Computed values

DFT (LDA) predicts that wurtzite-derived Zn<sub>2</sub>PN<sub>3</sub> (+2.4% strain applied along the [100] axis) has a calculated smallest direct gap of 3.468 eV.

PET-MAD-S 1.6 (machine-learned potential) predicts that HfZr<sub>3</sub>Ti<sub>3</sub>Mg (#156) has a softest optical mode frequency at q = 0 (negative if unstable) of 48.62 1/cm.

DFT-r2SCAN predicts that Mo<sub>6</sub>Al<sub>7</sub> (#166) has a theoretical density of 6.594 g/cm³, a mean nearest-neighbor separation of 2.547 Å, a cell length a of 5.025 Å, a c of 26.41 Å and an Al-site bond distance averaged over the first neighbor shell of 2.691 Å.

DFT-r2SCAN predicts that alpha-cesium lead chloride (biaxially strained by +0.5% in the (001) plane) has an energy difference ΔE with respect to the unstrained lattice of 0.199 meV atom⁻¹ and a half-trace of the in-plane stress tensor (compression negative) of 0.311 GPa.

TASK gives Hg<sub>2</sub>ZnSeTe<sub>2</sub> (#156) a calculated smallest direct gap of 0.153 eV.

DFT-r2SCAN gives ZnGa2SnO6 (R3) a m<sub>e</sub>* of 0.23 m_e.

GW (G₀W₀@PBE) predicts that ScYAl<sub>2</sub>O<sub>6</sub> (#164) has a calculated bandgap energy of 5.8 eV.

DFT-PBEsol predicts that LaPt5As (P4/mmm) has a softest optical mode frequency at q = 0 (negative if unstable) of 71.95 1/cm.

SevenNet-l3i5 (machine-learned potential) gives Hf<sub>5</sub>MoIr<sub>4</sub> (#123) a formation energy of -0.8 eV per atom.

DFT-PBEsol gives TiTa<sub>2</sub>NiSi<sub>4</sub> (#25) a formation energy of -0.4 eV per atom.

HSE06+D3(BJ) gives C<sub>16</sub>H<sub>12</sub>N<sub>2</sub>O<sub>8</sub>PtS<sub>4</sub> (#2) (pressure: 8 GPa) a volume per atom of 9 Å3/atom. In the lab, C16H12N2O8PtS4 (P-1) at ambient pressure shows a volume of 11.49 Å³/atom (173 K, diffraction).

B3PW91 gives Sn<sub>3</sub>GeO<sub>8</sub> (#71) a strong optical absorption onset E<sub>onset</sub> at 10 μm⁻¹ of 5.186 eV, a reflectance at 589 nm of 9.775 %, a real part of the complex refractive index at 589 nm of 1.910, an optical constant k at λ = 589 nm of 0.000, a real part of the complex refractive index at 193 nm of 2.102 and an optical constant k at λ = 193 nm of 0.291.

WC predicts that CoNi<sub>2</sub>Li (#123) has an orbital magnetic moment of the most magnetic element of 0.088 μB.

DSH predicts that Ga<sub>5</sub>Al<sub>3</sub>Se<sub>7</sub>S (#156) has a calculated smallest direct gap of 2.276 eV.

DFT-HSE06 predicts that FeCo<sub>4</sub>Ni<sub>8</sub> (#12) (pressure: 4 GPa) has a density of states within about 0.4 eV of the Fermi energy of 0.337 states/eV per atom, a spin polarization around the Fermi energy of -39.71 % and a maximum local spin moment of 3.289 μB.

PET-OMat-S (machine-learned potential) predicts that Pt<sub>3</sub>PdCo<sub>4</sub> (#99) has a Hill-averaged shear modulus G<sub>H</sub> of 90.04 GPa, an aggregate Young's modulus Y (VRH) of 230.3 GPa, an elastic stiffness constant C<sub>11</sub> of 338.5 GPa, an elastic stiffness constant C<sub>12</sub> of 69.49 GPa, an elastic stiffness constant C<sub>13</sub> of 127.3 GPa and an elastic stiffness constant C<sub>33</sub> of 240.8 GPa.